Computed values

crystal; space group; case; functional; result; observed
B2 YRh; Pm-3m, cubic; -; DFT (r2SCAN); "resistivity temperature coefficient α at 300 K 0.35 % per K; electrical resistivity at 77 K 1.1 μΩ·cm; current-weighted electron mean free path at 300 K 28 nm; Drude lifetime τD at T = 300 K 39 fs; electronic thermal conductivity from the Wiedemann–Franz law at 300 K 120 W m⁻¹ K⁻¹; ħω_p 4.6 eV"; -
tetragonal Sr2TiO3F2; P4/nmm, tetragonal; -; DFT (r2SCAN); low-frequency dielectric constant 18; -
tetragonal HfTi2Pd4Sb4; I-42m, tetragonal; T/K = 300; DFT (r2SCAN); "median free path of the heat carriers 120 nm; median vg of heat-carrying phonons 2.2 km s⁻¹; median heat-carrier lifetime 38 ps"; -
alpha-FeO(OH); -; -; r2SCAN+U; "√⟨u²⟩ per Cartesian component for Fe at 298 K 0.066 angstrom; √⟨u²⟩ per Cartesian component for O at 298 K 0.075 angstrom; √⟨u²⟩ per Cartesian component for H at 298 K 0.137 angstrom"; -
tetragonal HoNi4As2; P4_2/mnm, tetragonal; -; DFT (r2SCAN); "a-axis resistivity at 300 K 56 μΩ·cm; resistivity ρc at T = 300 K 24 μΩ·cm"; -
wurtz-stannite Cu2CdSnS4; -; -; DFT (r2SCAN); "mean on-site interatomic force constant (IFC) for Cu 57 N/m; mean on-site interatomic force constant (IFC) for Cd 91 N/m; mean on-site interatomic force constant (IFC) for Sn 208 N/m; mean on-site interatomic force constant (IFC) for S 136 N/m"; -
cryolite-type Na3AlH6; -; holes; HSE06 with spin–orbit coupling; "Seebeck coefficient at 300 K and a carrier concentration of 1e+18 cm⁻³ 590 μV/K; Seebeck coefficient at 300 K and a carrier concentration of 1e+19 cm⁻³ 393 μV/K; Seebeck coefficient at 300 K and a carrier concentration of 1e+20 cm⁻³ 202 μV/K; Seebeck coefficient at 300 K and a carrier concentration of 1e+21 cm⁻³ 63 μV/K"; -
gittinsite (CaZrSi2O7); -; -; DFT (r2SCAN); average volume per atom 12 A^3/atom; volume = 12.38 Å³/atom (diffraction)
monoclinic Co(H2PO4)2·2H2O; P2_1/c, monoclinic; -; r2SCAN+U+rVV10; isochoric specific heat capacity (298 K) 0.884 kJ/(kg K); -
monoclinic La2SiO4(CN2); P2_1/c, monoclinic; -; DFT (r2SCAN); average volume per atom 13 A^3/atom; -
tetragonal La4YN5; I4, tetragonal; electrons; HSE06 with spin–orbit coupling; "maximum S²σ/τ at 300 K 3.3 ×10¹⁰ W/(m K² s); maximum S²σ/τ at 600 K 8.9 ×10¹⁰ W/(m K² s); maximum S²σ/τ at 900 K 16 ×10¹⁰ W/(m K² s)"; -
orthorhombic SrPdIn4; Cmcm, orthorhombic; -; DFT (r2SCAN); ħω_ph at 50% of cumulative ρ(77 K) 8.3 meV; -